DFT results

compound, space group, functional, result, experiment
trirutile lithium hexafluorotitanate, -, r2SCAN+rVV10, density 3.13 g/cm³; energy above competing phases -60 meV/atom; cohesive energy 5.04 eV/atom, -
CeRuC2, "Cmcm, no. 63", DFT-r2SCAN, density 8.24 g/cm³; energy above competing phases -42 meV/atom; cohesive energy 6.68 eV/atom; states at Fermi level 0.50 per eV per atom, -
NaCl-type zirconium monoarsenide, -, "PBEsol, at 300 K with vibrations", volume at 300 K with vibrations by PBEsol 19.91 Å³ per atom, ZrAs (P63/mmc): volume = 20.16 Å³/atom (diffraction)
MgBeTe2, "I-42d, no. 122", DFT-HSE06, net magnetic moment 0.00 μB/atom, -